Computed values

* Ta₃NbV₄O₂₀ [Pm]: HSE calculated bandgap energy 3.47 eV
* YInO₃ [P6₃cm]: G0W0 with spin-orbit coupling calculated bandgap energy 4.00 eV [observed: band gap 3.8 eV (powder, diffuse reflectance edge)]
* Fe₅B [P6̄m2]: r²SCAN calculated bandgap energy 0.00 eV
* MgAl₂S₄ [R3̄m]: HSE calculated bandgap energy 2.98 eV [observed: MgAl2S4 (Pnma): band gap 4.33 eV (single crystal, 13 K, optical absorption)]
* ScTe₅ [Cmcm]: HSE calculated bandgap energy 0.00 eV
* Ag₂GaBSe₄ [I4̄]: G0W0 with spin-orbit coupling calculated bandgap energy 1.96 eV
* Ho₃O₄Cl [Cmcm]: HSE (remark: 4f levels left out) calculated bandgap energy 5.66 eV
* Mn5Co6Ge [Immm]: r²SCAN calculated bandgap energy 0.00 eV